Simulation summary

| Compound | Symmetry | Case | Functional | Remark | Result | lab value |
|---|---|---|---|---|---|---|
| Y<sub>2</sub>Sc<sub>2</sub>Si<sub>3</sub> | P-6m2, hexagonal | - | PBE | doubtful: it includes the strain energy of another functional's geometry | formation energy -0.4 eV/atom | - |
| antifluorite potassium hexabromoplatinate(IV) | - | (111)-oriented surface, 17.3-Å-thick slab | PW91 | - | ionization potential 6.2 eV | - |
| HfNbC2 | P4/mmm | Zr substituting for Hf, 1 in 8 | PBEsol | - | substitutional energy 0.1 eV | - |
| SnGe<sub>2</sub>SiO<sub>8</sub> | Pmmm, orthorhombic | - | PBE | - | isotropic shear modulus μ (Hill approximation) 118.8 GPa; VRH-averaged elastic modulus E 299.8 GPa; Poisson's ratio (Voigt–Reuss–Hill average) 0.261; isotropic aggregate V<sub>P</sub> 7.972 km/s; polycrystalline transverse sound velocity 4.532 km/s; Θ<sub>D</sub> (elastic) 695.2 K | - |
| hafnium diselenide (HfSe<sub>2</sub>) | - | Vac<sub>Se</sub><sup>0</sup> defect in a sheet, periodic cell with 36 atoms | PBEsol | - | thickness between the outermost atoms 3.367 Å; mean outward relaxation of the nearest neighbours around the defect 0.387 Å; maximum change in position of a host atom 0.387 Å | - |
| SnPtS<sub>2</sub>Se<sub>2</sub> | P3m1, trigonal | P<sub>Se</sub> defect (site 1 of 2), 1 in every 8 substituted | PET-OMat-S (machine-learned potential) | doubtful: it includes the strain energy of another functional's geometry | substitutional energy 1.4 eV | - |
| IGZO (InGaZnO<sub>4</sub>) | R3m, rhombohedral | Pb<sub>Ga</sub> defect, 1 in every 4 substituted | PBEsol | - | calculated largest gap near E<sub>F</sub> 0.504 eV; calculated energy of the lowest unoccupied state relative to the highest occupied state 0.000 eV | undoped InGaZnO4 (R-3m): band gap = 3.27 eV (powder, optical gap) |
| RbPb₂AsBr₂(112̄0) slab | P6̄m2 | 8.6 Å thin film | LDA | - | ionization potential 4.4 eV | - |
| ScGe<sub>2</sub>SbS<sub>5</sub> | P3m1, trigonal | two-dimensional (2D) nanosheet, 1 monolayer | r2SCAN+rVV10 | doubtful | ionization potential 5.2 eV | - |
| ZnAl2SiO6 | P-3m1 | neutral Al-on-Zn antisite, 40-atom cell, from the pure elements | PET-OMat-S (machine-learned potential) | doubtful: it includes the strain energy of another functional's geometry | E<sub>form</sub> -4.5 eV | - |
| Ga5Al2PAs6 | R3m | neutral P interstitial, 42-atom cell, from the pure elements | PET-OMat-S (machine-learned potential) | - | E<sub>form</sub> 2.9 eV | - |
| SnGeS<sub>4</sub> | P2/m, monoclinic | two-dimensional (2D) nanosheet, 2-layer | PBE0@PBE | - | ionization potential 7.4 eV | - |
| copper germanium selenide (Cu<sub>2</sub>GeSe<sub>3</sub>) | Cc, monoclinic | - | MACE-MPA-0+D3(BJ) (machine-learned potential) | - | V/N 21 Å3/atom | volume = 21.48 Å³/atom (293 K, diffraction) |
| silver(III) oxide (Ag<sub>2</sub>O<sub>3</sub>) | Fdd2, orthorhombic | (010)-oriented surface, 12.8-Å-thick slab | MACE-MPA-0+D3(BJ) (machine-learned potential) | - | γ<sub>surf</sub> 1.1 J/m2 | - |
| ThMn12-type Be<sub>12</sub>Ti | - | Vac<sub>Be</sub><sup>0</sup> defect (14-fold site), Be-rich environment, 52 atoms per supercell | SevenNet-0 (machine-learned potential) | - | E<sub>form</sub> 1.0 eV | - |
| silicon carbide (SiC) | Cm, monoclinic | Ga<sub>Si</sub> defect (site 6 of 6), 1 in every 12 substituted | HSE06 | doubtful | net spin magnetic moment per cell 0.248 μB; largest on-site spin moment 0.036 μB | - |
| YVO4 | I41/amd | Cd substituting for Y, 25% Cd | PBE+U | - | largest on-site spin moment 0.126 μB | - |
| In<sub>3</sub>NPSb | P3m1, trigonal | P<sub>Sb</sub><sup>0</sup> defect, pure-element reservoirs, 24-atom supercell | SCAN | doubtful: it includes the strain energy of another functional's geometry | E<sub>form</sub> -0.7 eV | - |
| ZrN | P63/mmc | neutral Zr vacancy, 36-atom cell, Zr-rich | PBE | - | E<sub>form</sub> 4.1 eV | - |
| MnBi<sub>2</sub>Se<sub>2</sub>Te<sub>2</sub> | R-3m, rhombohedral | - | MACE-MPA-0+D3(BJ) (machine-learned potential) | without LO-TO splitting | ω<sub>max</sub>(Γ) 177 cm^-1 | - |
| rocksalt hafnium nitride | Fm-3m, cubic | - | PBEsol | - | V/N 11 Å3/atom | volume = 11.53 Å³/atom (diffraction) |
| D03 triiron aluminide | - | - | MEAM (force field) | - | V/N 12 Å3/atom | - |
| In3PSb2 | P3m1 | (11-20) surface, 9.1 Å film | PBE+D3 | - | calculated VBM–CBM gap 0.8 eV | - |
| TiWCS | P-6m2, hexagonal | - | vdW-DF2 | - | average DOS within approximately ±0.4 eV of the Fermi level 0.448 states/eV per atom | - |
| zirconium titanate (ZrTiO<sub>4</sub>) | I-4m2, tetragonal | (100)-oriented surface, 3.9-Å-thick slab | HSE06 | - | calculated VBM–CBM gap 5.3 eV | bulk ZrTiO4 (alloy, Pbcn): band gap = 3.65 eV (diffuse reflectance at room temperature) |
| iron (Fe) | Im-3m, cubic | (111)-oriented surface, 12.7-Å-thick slab | MACE-MPA-0 (machine-learned potential) | - | γ<sub>surf</sub> 2.7 J/m2 | Fe (Im-3m): mean surface energy = 1.95 J/m² (in ultra high vacuum or helium) |
| MgZnSnO<sub>4</sub> | Imma, orthorhombic | - | LDA | - | V/N 11 Å3/atom | - |
| Ga4SbAs3 | P3m1 | Ge substituting for Ga (site 3 of 4), 1 in 16 | PBE+D3 | doubtful | net spin magnetic moment per cell 0.001 μB; largest on-site spin moment 0.000 μB | - |
| (100)-oriented MoPt2-type VNi<sub>2</sub> surface | - | 6.2-Å-thick slab | PBEsol | - | mean nearest-neighbour (NN) spacing 2.388 Å; film thickness t from the outermost nuclear positions 4.817 Å; minimum interatomic distance 2.349 Å | - |
| Ti2TaVSi4 | Pmm2 | neutral Si-on-Ti antisite (next to 8 Si and 4 V), 32-atom cell, from the pure elements | PET-OMat-S (machine-learned potential) | - | E<sub>form</sub> 2.1 eV | - |
| HgSnCO | R3m, rhombohedral | - | WC | - | calculated VBM–CBM gap 0.0 eV | - |
| zinc-blende GaAs | F-43m | - | PBE | - | a-axis length 5.748 Å; density ρ 5.059 g/cm³; mean nearest-neighbour (NN) spacing 2.489 Å; minimum interatomic distance 2.489 Å | a = 5.653 Å (zincblende, 300 K), density = 5.32 g/cm³ (semi-insulating) |